## BaBi2In2O7 (space group R32, #155)
MACE-MPA-0 (machine-learned potential) results
remark: without LO-TO splitting
top zone-centre optical mode: 692 cm^-1

## Mn2AlB2 MAB phase (space group Cmmm, #65), -1.2% biaxial strain in the (001) plane
PET-OMat-S (machine-learned potential) results
E_strain: 4.115 meV/atom
mean biaxial stress (tension positive): -6.133 GPa

## CsCl-type CuTi
PBEsol results
volumetric mass density: 6.562 g/cc
average distance from each atom to its closest neighbor: 2.636 angstrom
unit-cell edge length a: 3.044 angstrom
average Ti-site bond length (8 nearest neighbors): 2.636 angstrom
lab value: CuTi (amorphous): density 6.25 g/cm³

## NiSbSe4 (space group C2/m, #12), at 2 GPa
HSE06 results
DOS within ~0.2 eV of EF: 0.484 states/eV per atom

## α-PbO2, at 4 GPa
HSE06 results
calculated Eg (direct): 0.369 eV

## tetragonal perovskite BaTiO3, +2.4% uniaxial strain along [110]
PBEsol results
remark: without LO-TO splitting
top zone-centre optical mode: 500 cm^-1
lab value: unstrained BaTiO3 (tetragonal perovskite, P4mm): highest zone-centre phonon 520 cm⁻¹ (powder, 300 K, Raman spectroscopy)

## TaNbW2Co8 (space group P3m1, #156), -3% uniaxial strain along [1-100]
HSE06 results
DOS within ~0.4 eV of EF: 0.682 states/eV per atom
E_strain: 13.82 meV/atom
axial stress under uniaxial loading (tensile positive): -10.65 GPa

## rhombohedral Se (space group R-3), at 3 GPa
r2SCAN+D3(BJ) results
remark: doubtful: two programs disagree under rev-vdW-DF2
calculated Eg (direct): 1.358 eV
lab value: Se (P3221) at ambient pressure: smallest direct gap 1.95 eV (at an unstated temperature)

## CdAs2 (space group I4_122, #98), +1.6% biaxial strain in the (100) plane, other dimensions held
HLE17 results
remark: doubtful
harmonic mean of the directional hole effective masses: 0.293 m_0
lab value: unstrained CdAs2 (I4122): hole mass 0.094 m_e (along c, cyclotron resonance)

## Zr2Sn (space group P6_3/mmc, #194)
r2SCAN results
B0: 113 GPa

## V5Ge (space group P-62m, #189)
MACE-MPA-0 (machine-learned potential) results
volume per atom: 13.6 Å³ per atom

## HfZrTiNi4As3P (space group Pm, #6), +2% biaxial strain in the (001) plane
r2SCAN results
longest As–neighbour distance in the first coordination sphere: 2.797 angstrom
lattice strain Δd/d0 of the (001) planes: -1.460 %

## Cr2N (space group P4_2/mnm, #136)
r2SCAN results
volume per atom: 9.6 Å³ per atom
lab value: Cr2N (P-31m): volume 9.97 Å³/atom (diffraction)

## BaGd2NiO5 (space group Immm, #71)
rigid-ion Morse (force field) results
volume per atom: 14.4 Å³ per atom
lab value: volume 14.07 Å³/atom (diffraction)

## Cu3TaS3Te (space group R3m, #160)
PBEsol results
B0: 44 GPa

## V3Mo3Sn2 (space group R-3, #148)
HSE06 results
calculated band gap Eg: 0.00 eV

## RuIn3 (space group P4_2/mnm, #136)
r2SCAN+rVV10 results
volume per atom: 22.2 Å³ per atom

## Li2TeCl6 (space group P-31m, #162), +4.5% uniaxial strain along [1-100]
HSE06+D3 results
volume per atom: 24.6 Å³ per atom

## Ni4In3Sn3 (space group P3m1, #156)
PBEsol results
remark: doubtful
DOS within ~0.2 eV of EF: 0.422 states/eV per atom

## MnAuLi (space group I4mm, #107), on the lattice of MnAuAg
rSCAN results
magnetic moment per atom: 1.40 μB per atom

## Sc3HfAg4 (space group P4/mmm, #123)
HSE03+SOC results
DOS within ~0.2 eV of EF: 0.738 states/eV per atom

## K2Te5 (space group C2/m)
MACE-MPA-0 (machine-learned potential) results
Hill-averaged shear modulus GH: 4.00 GPa
isotropic Young's modulus in the Voigt–Reuss–Hill (VRH) scheme: 10.81 GPa
Poisson's ratio (Hill): 0.352
aggregate compressional wave velocity VP: 2.005 km/s
vt (polycrystal): 0.959 km/s
Debye temperature from elastic wave velocities: 94.61 K

## Al4SnGeTe2 (space group I-4, #82), +2.4% uniaxial strain along [110]
HSE06 results
calculated band gap Eg: 1.38 eV

## SrLaCd2Si2 (space group Pmma)
TM results
DOS within ~0.4 eV of EF: 0.530 states/eV per atom

## LiLuCl4 (space group I4_1/a, #88)
LDA results
ΔHf: -2.29 eV atom⁻¹

## Mo3SSe5 (space group Cm, #8)
r2SCAN results
harmonic mean of the directional hole effective masses: 0.869 m_0

## HfRu2TiN2 (space group Pm, #6), on the lattice of HfZr2TiN2
r2SCAN results
average distance from each atom to its closest neighbor: 2.089 angstrom
average Ru-site bond length (3 nearest neighbors): 2.194 angstrom

## SrLaF5 (space group P4/mmm, #123)
r2SCAN results
ΔHf: -4.34 eV atom⁻¹

## CrCd3Te4 (space group P-43m, #215)
PBEsol+DMFT results
largest long-lived d-shell local moment in the paramagnetic state: 4.346 Bohr magnetons
max. instantaneous d moment: 4.433 Bohr magnetons

## Nb2TaW6 (space group C2/m, #12)
HSE12 results
volume per atom: 16.3 Å³ per atom

## YSc2Ga2N5 (space group R3m, #160)
PET-OMAD-S (machine-learned potential) results
volume per atom: 11.0 Å³ per atom

## C9H6CrO3 (space group P2_1/m, #11)
r2SCAN+D3(BJ) results
conduction-band effective mass: 2.72 m_0